Compound & Symmetry & Case & Functional & Remark & Result & experimental value \\
\hline
nickel aluminum telluride Ni$_6$AlTe$_2$ & I4mm, No. 107 & under uniaxial strain of -1.5% in the [001] direction & PBEsol & - & density of states within about 0.2 eV of the Fermi level 0.642 states/eV per atom; energy relative to the unstrained cell 0.703 meV/atom; uniaxial stress, positive in tension -1.014 GPa & - \\
C$_{20}$H$_{12}$N$_4$NiS$_8$ & P$\bar{1}$, No. 2 & - & LDA & - & net magnetic moment 0.01 μB per atom & - \\
Al$_3$InP$_3$As & Pmm2, No. 25 & - & PBEsol & - & volume 22.2 Å³ per atom & - \\
SiAsS$_3$ & C2/m, No. 12 & - & r2SCAN+rVV10 & - & volume 22.2 Å³ per atom & - \\
CuNiPdY$_3$Si$_3$ & P$\bar{6}$, No. 174 & biaxially strained by +1.2% in the (0001) plane & r2SCAN+rVV10 & - & density of states within about 0.2 eV of the Fermi level 0.286 states/eV per atom; energy relative to the unstrained cell 2.368 meV/atom; mean in-plane stress, positive in tension 1.859 GPa & - \\
cobalt vanadium sulfide CoV$_2$S$_6$ & C2/m, No. 12 & - & MS-PBEl & - & density of states within about 0.2 eV of the Fermi level 0.601 states/eV per atom & - \\
BaSrLaTaO6 & Cm & -1.5% uniaxial strain along [001] & sX-LDA & - & calculated smallest direct gap 5.036 eV & - \\
Fe-Al-Pb compound Fe$_{14}$AlPb & Cmmm, No. 65 & - & HSE12 & - & calculated band gap 0.00 eV & - \\
Mo$_2$NbSiC$_4$ & P3m1, No. 156 & ordering with P3m1 symmetry, 20% of pairs unlike & HSE06 & - & calculated band gap 0.00 eV & - \\
C$_6$H$_4$F$_4$Br$_2$P$_2$ & P$\bar{1}$, No. 2 & pressurized to 3 GPa & r2SCAN+rVV10+SOC & - & calculated band gap 2.69 eV & - \\
Ca2ScRuO6 & C2/m & - & AM05 & - & net magnetic moment 0.29 μB per atom & - \\
indium tantalum oxide InTaO$_4$ & Cmcm, No. 63 & biaxially strained by -0.8% in the (001) plane & PBEsol & - & calculated band gap 2.97 eV & - \\
scandium molybdenum nitride ScMoN$_2$ & R$\bar{3}$m, No. 166 & - & PBEsol & - & density of states within about 0.2 eV of the Fermi level 0.351 states/eV per atom; mean Fermi velocity 5.397 10⁵ m/s & - \\
La-Ni compound La$_2$Ni$_{17}$ & R$\bar{3}$m, No. 166 & in the La$_2$Fe$_{17}$ lattice & r²SCAN & - & net magnetic moment 0.45 μB per atom & - \\
titanium zirconium oxide TiZrO$_4$ & C2/m, No. 12 & in the TiWO$_4$ lattice & HSE06 & - & calculated band gap 4.83 eV & unstrained TiZrO4 (alloy, Pbcn): band gap 3.65 eV (diffuse reflectance at room temperature) \\
Ag-Pt-Cu compound AgPtCu$_2$ & P2/c, No. 13 & +2% biaxial strain in (001), no Poisson relaxation & r²SCAN & doubtful & energy relative to the unstrained cell 11.36 meV/atom & - \\